Crystal & Symmetry & System & Method & Result & observed \\
\hline
Bi$_2$TeS$_2$ & R3m, No. 160 & gap: HSE06, wavelength: 589, thickness: 500 & r2SCAN with spin-orbit coupling, by independent particles and with the shift to HSE06's gap, where absorption reaches 1 per μm & photon energy at α = 1 × 10⁴ cm⁻¹ including spin-orbit coupling (SOC) 0.48 eV & - \\
Ag2CdSnTe4 & I-42m & - & HSE06+D3 & magnetic moment per atom 0.0 Bohr magnetons per atom & - \\
Mg$_3$SeS$_2$ & P$\bar{3}$m1, No. 164 & - & DFT-r2SCAN & TD-DFT reflectivity R at λ = 58.4 nm 6.3 %; TD-DFT reflectivity R at λ = 30.4 nm 0.13 %; TD-DFT optical penetration depth δ$_p$ at λ = 58.4 nm 26.8 nm; TD-DFT optical penetration depth δ$_p$ at λ = 30.4 nm 531.7 nm & - \\
Sc2SiTe & R-3m & - & DFT-r2SCAN & shear modulus of elasticity 44 GPa; elastic modulus (E) 110 GPa & - \\
Ba3Ga3TaSi2O14 & P321 & - & DFT-r2SCAN & theoretical density 5.48 g/cm3; E$_{compound}$ − E$_{competing}$ phases -23 meV per atom; E$_{coh}$ 6.03 eV/atom & - \\
AlTaO4 & C2/m & - & DFT-r2SCAN & theoretical density 6.41 g/cm3; E$_{compound}$ − E$_{competing}$ phases 7 meV per atom; E$_{coh}$ 7.02 eV/atom & AlTaO4 (alumotantite, Pbcn): density = 7.47 g/cm³ \\
YNiIn & P$\bar{6}$2m, No. 189 & - & r2SCAN+rVV10 & magnetic moment per atom 0.0 Bohr magnetons per atom & - \\
K$_2$Zn$_6$O$_7$ & P4$_2$/mnm, No. 136 & - & DFT-r2SCAN & cell volume per atom 13 Å³/atom & K2Zn6O7 (P42nm): volume = 13.20 Å³/atom (diffraction) \\
PtAu & P4/mmm & - & DFT-r2SCAN & cell volume per atom 16 Å³/atom & - \\
CaGa2O4 & P21 & - & DFT-HSE06 & theoretical min. direct gap 4.76 eV & - \\
Cu$_2$ZnSiTe$_2$Se$_2$ & P1, No. 1 & - & DFT-r2SCAN & theoretical density 5.54 g/cm3; E$_{compound}$ − E$_{competing}$ phases 34 meV per atom; E$_{coh}$ 3.29 eV/atom & - \\
ScTi$_3$N$_4$ & I4/mmm, No. 139 & - & r2SCAN, from the Fermi surface & average plasma frequency 6.09 eV & Ti0.75Sc0.25N (alloy, Fm-3m): plasma energy = 6.7 eV (film, spectroscopic ellipsometry) \\
CdSnGeAsP & P1, No. 1 & - & DFT-r2SCAN & theoretical density 5.63 g/cm3; E$_{compound}$ − E$_{competing}$ phases 99 meV per atom; E$_{coh}$ 2.95 eV/atom & - \\
Ho2Ni2Cd3 & Cmmm & - & DFT-r2SCAN & cell volume per atom 20 Å³/atom & - \\
Ho$_3$AsS$_2$ & Immm, No. 71 & - & DFT-r2SCAN & heat of formation -2.1 eV/atom & - \\
trinickel boride (Ni$_3$B) & Pnma, No. 62 & - & DFT-r2SCAN & magnetic moment per atom 0.0 Bohr magnetons per atom & - \\
SrP8 & P-1 & - & DFT-HSE06 & theoretical bandgap 1.3 eV & - \\
DyIr2Si2 & I4/mmm & - & DFT-r2SCAN & cell volume per atom 16 Å³/atom & - \\
BaCu2O2 & I41/amd & - & r2SCAN+U & theoretical density 5.99 g/cm3; E$_{compound}$ − E$_{competing}$ phases -43 meV per atom & - \\
Sr$_3$Pd$_3$Cd & Cmcm, No. 63 & - & DFT-r2SCAN & bulk modulus B$_0$ 50 GPa & - \\
CBTSe (BaCu$_2$SnSe$_4$) & Ama2, No. 40 & - & Boltzmann equation in the hybrid HSE06 & κ$_C$/(κ$_P$ + κ$_C$) at 300 K (phonon BTE, HSE06) 13.16 %; κ$_L$,max/κ$_L$,min at 300 K (HSE06, BTE) 1.38; lattice thermal conductivity along the least conductive direction at 300 K (BTE, HSE06) 0.94 W/m·K; mean relative phonon linewidth at 300 K (BTE, HSE06) 5.20 %; directionally averaged HSE06 κ$_L$ at 300 K 1.14 W/m·K & - \\
Hf$_6$CoBi$_2$ & P$\bar{6}$2m, No. 189 & - & DFT-r2SCAN & magnetic moment per atom 0.0 Bohr magnetons per atom & - \\
Ta$_3$NbW & C2/m, No. 12 & - & Eliashberg theory (on r2SCAN's linear response, with PBEsol's spin-orbit correction) & r2SCAN electronic specific heat coefficient γ, including any spin-orbit correction 22.82 mJ/(mol K²); T$_c$ (anisotropic Eliashberg, r2SCAN, any SOC correction included) 5.4 K; total EPC strength 0.77; T$_c$ (isotropic Migdal–Eliashberg) 5.2 K; r2SCAN Fermi-surface spread of the superconducting gap Δ$_k$, including any spin-orbit correction 26 %; intrinsic London penetration depth from r²SCAN, with any correction for spin-orbit coupling 46 nm & - \\
Cu$_2$MgSiSe$_4$ & Pmn2$_1$, No. 31 & - & DFT-HSE06 & a-axis lattice thermal conductivity at 300 K (BTE, HSE06) 3.57 W/m·K; κ$_{ph}$,b (300 K, HSE06 BTE) 2.80 W/m·K; lattice part of the thermal conductivity parallel to c at 300 K (Boltzmann transport theory, HSE06 hybrid DFT) 3.45 W/m·K; phonon mean free path at 50% cumulative lattice thermal conductivity at 300 K (BTE, HSE06) 124.1 nm; Tr(κ$_L$)/3 of the isotope-pure crystal at 300 K from the phonon Boltzmann equation with HSE06 3.34 W/m·K; four-phonon scattering rate normalized to the total rate for heat-carrying phonons at 300 K (BTE at the HSE06 level) 14.9 % & - \\